DFT results

Q: What does HSE06 hybrid DFT give for KAgTl2O2 in Cm, No. 8?
A: The ΔEf is -0.56 eV/atom.

Q: What does r2SCAN+D3(BJ)-ATM give for Rb2AgNbO4 in I-4, No. 82 (remark: doubtful)?
A: The hole conductivity effective mass (directional harmonic mean) is 3.617 m_0.

Q: What does r2SCAN meta-GGA give for A15 Ta3Sn (-0.5% uniaxial strain along [111])?
A: The average DOS within approximately ±0.2 eV of the Fermi level is 1.116 states/eV per atom.

Q: What does vdW-DF-cx give for PbCl4 in I-42m, No. 121?
A: The softest optical mode frequency at q = 0 (negative if unstable) is 52.23 cm^-1.

Q: What does PET-MAD-S 1.6 (machine-learned potential) give for B3 BeS (+2% biaxial strain in the (110) plane, other dimensions held) (remark: without LO-TO splitting)?
A: The highest Γ-point phonon frequency is 548 cm^-1.

Q: What does HSE06+D3 give for ScInS3 in P21/m, No. 11 (-0.75% uniaxial strain along [010]) (remark: without LO-TO splitting)?
A: The highest Γ-point phonon frequency is 387 cm^-1.

Q: What does r2SCAN meta-GGA give for Mn3ZnS2Te2 in Pm, No. 6 (+1.2% shear strain between [001] and [010])?
A: The net magnetic moment μ is 0.00 Bohr magnetons per atom.

Q: What does MACE-MPA-0+D3(BJ) (machine-learned potential) give for ScGaO3 in Pcca?
A: The average volume per atom is 11.7 Å3/atom.

Q: What does rVV10 give for W2OF8 in C2/m, No. 12 (+2.4% biaxial strain in the (001) plane)?
A: The average DOS within approximately ±0.4 eV of the Fermi level is 0.491 states/eV per atom, the strain-induced change in total energy is 1.175 meV atom⁻¹ and the average in-plane stress (tensile positive) is 0.479 GPa.

Q: What does r2SCAN+rVV10 give for Na2InPb in F-43m?
A: The average volume per atom is 26.7 Å3/atom.

Task: estimate the MACE-MPA-0 (machine-learned potential) result for LaZrBiO6 in P312 (remark: without LO-TO splitting).
Answer: highest Γ-point phonon frequency 603 cm^-1

Q: What does MACE-MPA-0 (machine-learned potential) give for HfVW in P3m1, No. 156?
A: The elastic stiffness constant C44 is 60.93 GPa and the Poisson's ratio from the Hill-averaged bulk and shear moduli is 0.385.

Task: estimate the HSE06 hybrid DFT result for BaHfAs2O8 in P-3, No. 147.
Answer: calculated min. direct gap 6.173 eV and hole conductivity effective mass (directional harmonic mean) 1.946 m_0

Q: What does Stillinger-Weber (force field) give for HgZn2S2Te in P3m1?
A: The softest optical mode frequency at q = 0 (negative if unstable) is 55.25 cm^-1.

Q: What does r2SCAN meta-GGA give for TaNbCo4Al6 in I4/mmm, No. 139 (+1% biaxial strain in the (100) plane, other dimensions held)?
A: The average DOS within approximately ±0.4 eV of the Fermi level is 0.496 states/eV per atom, the strain-induced change in total energy is 3.298 meV atom⁻¹ and the average in-plane stress (tensile positive) is 3.973 GPa.

Q: What does DFT (PBEsol) give for MgIn2GeN4 in Pm, No. 6?
A: The average volume per atom is 13.7 Å3/atom.

Q: What does optPBE-vdW give for K4AgCl5 in R-3m?
A: The CBM effective mass is 0.68 m_0.

Q: What does HSE06 hybrid DFT give for Pd3WS3Se2 in Cm, No. 8?
A: The ΔEf is -0.09 eV/atom.

Task: estimate the PET-OMAD-S (machine-learned potential) result for TiAuIn in F-43m, No. 216 (remark: without LO-TO splitting).
Answer: highest Γ-point phonon frequency 201 cm^-1

Task: estimate the r2SCAN meta-GGA result for CsAg2Cl2I in P21/m.
Answer: softest optical mode frequency at q = 0 (negative if unstable) 23.79 cm^-1, average high-frequency dielectric constant 3.297 and static refractive index n(0) averaged over directions 1.816

Q: What does MACE-MPA-0 (machine-learned potential) give for K3La2TbS6 in C2/m, No. 12?
A: The arithmetic mean of the Voigt and Reuss shear moduli is 22.48 GPa, the VRH-averaged elastic modulus E is 55.88 GPa, the highest phonon frequency at q = 0 for the cell used in the calculation is 243.6 cm^-1, the ΔH_mix relative to KTbS2 (R-3m) and KLaS2 (R-3m) is 5.862 meV atom⁻¹, the Poisson's ratio from the Hill-averaged bulk and shear moduli is 0.243 and the longitudinal acoustic velocity (polycrystalline average) is 4.277 km/s.

Q: What does r2SCAN meta-GGA give for chalcopyrite BeSiAs2 in I-42d?
A: The density ρ is 4.091 g/cm³, the average nearest-neighbour interatomic distance is 2.285 Å, the cell length a is 5.338 Å, the cell length c is 10.65 Å and the average Be-site bond length (4 nearest neighbors) is 2.259 Å.

Q: What does r2SCAN meta-GGA give for K2AgSb in Cmcm, No. 63 (-1.5% uniaxial strain along [100])?
A: The cell length a is 10.33 Å, the unit-cell parameter b is 8.358 Å, the cell length c is 6.277 Å, the density ρ is 3.773 g/cm³, the average nearest-neighbour interatomic distance is 3.118 Å and the shortest Sb nearest-neighbour distance is 2.704 Å.

Q: What does DFT (PBEsol) give for Ir2ZnAl in Fm-3m, No. 225?
A: The room-temperature resistivity is 2.8 μΩ-cm.

Task: estimate the SevenNet-l3i5 (machine-learned potential) result for BaMoAsO6 in P312, No. 149.
Answer: average volume per atom 15.1 Å3/atom

Task: estimate the HSEsol result for Mg2Zn2STe3 in Pmm2, No. 25.
Answer: calculated VBM–CBM gap 1.93 eV

Task: estimate the DFT (PBEsol) result for ScS2 in C2/m, No. 12 (remark: without LO-TO splitting).
Answer: highest Γ-point phonon frequency 516 cm^-1

Task: estimate the HSE12 result for Y3ZnCu2 in P4/mmm, No. 123.
Answer: calculated VBM–CBM gap 0.00 eV

Task: estimate the DFT (PBEsol) result for antifluorite Li2O (+3% uniaxial strain along [111]).
Answer: average volume per atom 8.2 Å3/atom
When unstrained Li2O (Fm-3m) is measured, the volume is 8.19 Å³/atom (diffraction).

Task: estimate the HSE06 hybrid DFT result for IrCoNi2Si2 in P4mm (on the lattice of IrPdNi2Si2).
Answer: net magnetic moment μ 0.29 Bohr magnetons per atom

Q: What does DFT (PBEsol) give for L12-ordered Pt3Cu?
A: The electron-phonon coupling constant λ is 0.301 and the electron mean free path at room temperature is 10.68 nm.

Task: estimate the HSE06 hybrid DFT result for Zr6GaAl in P-6m2, No. 187.
Answer: average DOS within approximately ±0.2 eV of the Fermi level 0.643 states/eV per atom